{"formula": "IrNi4Zn5", "sg": "P4/mmm", "xc": "LAK", "average DOS within approximately ±0.2 eV of the Fermi level [states/eV per atom]": 0.409}
{"formula": "LaAlCO", "sg": "R-3m", "xc": "DFT (LDA)", "harmonic average of the effective mass of holes over crystal directions [m_e]": 0.759}
{"formula": "InGa3P3Sb", "sg": "P3m1", "case": "under an applied pressure of 1 GPa", "xc": "DFT-PBEsol", "V/N [Å³ per atom]": 23.1}
{"formula": "Pt2Si", "sg": "I4/mmm", "xc": "DFT-r2SCAN", "remark": "without LO-TO splitting", "highest Γ-point phonon frequency [1/cm]": 333}
{"formula": "Pd2InF8", "sg": "C2/m", "case": "+0.5% uniaxial strain along [010]", "xc": "DFT-HSE06", "average DOS within approximately ±0.4 eV of the Fermi level [states/eV per atom]": 0.109, "strain energy [meV/atom]": 0.148, "tension-positive uniaxial stress [GPa]": 0.666}
{"formula": "YScAs2", "sg": "R-3m", "xc": "DFT-PBEsol", "average DOS within approximately ±0.2 eV of the Fermi level [states/eV per atom]": 0.136, "shear modulus (VRH average) [GPa]": 55.57, "Young's modulus (Voigt–Reuss–Hill average) [GPa]": 137.6, "elastic stiffness constant C11 [GPa]": 157.8, "elastic stiffness constant C12 [GPa]": 44.71, "elastic stiffness constant C13 [GPa]": 60.65}
{"formula": "B19 AuCd", "sg": "Pmma", "xc": "DFT-PBEsol", "D_calc [g/cm^3]": 14.12, "average nearest-neighbour interatomic distance [Å]": 2.893, "lattice parameter along the a axis [Å]": 4.755, "mean Cd-site bond distance (CN = 12) [Å]": 2.961, "lab value": "a = 4.766, b = 3.151, c = 4.859 Å (on the paper's own axes); AuCd (trigonal, P31m): density 14.02 g/cm³ (298 K, X-ray density, X-ray diffraction)"}
{"formula": "YAlO3", "sg": "R-3c", "case": "+2.4% isotropic strain within the (0001) plane", "xc": "DFT-r2SCAN", "lowest Γ-point phonon frequency excluding acoustic modes (imaginary reported as negative) [1/cm]": 74.44}
{"formula": "SnPbGe7Si", "sg": "Cm", "xc": "DFT-r2SCAN", "D_calc [g/cm^3]": 5.675, "average nearest-neighbour interatomic distance [Å]": 2.479, "lattice parameter along the a axis [Å]": 21.60, "unit-cell edge length b [Å]": 4.139, "c lattice constant [Å]": 5.864, "lattice angle β of the conventional cell [°]": 105.7}
{"formula": "Sb4O2S2TeSe", "sg": "Cm", "xc": "rVV10", "lowest Γ-point phonon frequency excluding acoustic modes (imaginary reported as negative) [1/cm]": 27.56}
{"formula": "Zn5Hg3S8", "sg": "P3m1", "xc": "Stillinger-Weber (force field)", "bulk elastic modulus [GPa]": 86}
{"formula": "trigonal BaSi2", "xc": "DFT-PBEsol", "average DOS within approximately ±0.2 eV of the Fermi level [states/eV per atom]": 0.364, "⟨vF⟩ [10⁵ m/s]": 5.924, "shear modulus (VRH average) [GPa]": 39.90, "Young's modulus (Voigt–Reuss–Hill average) [GPa]": 97.30, "elastic stiffness constant C11 [GPa]": 120.0, "elastic stiffness constant C12 [GPa]": 36.85}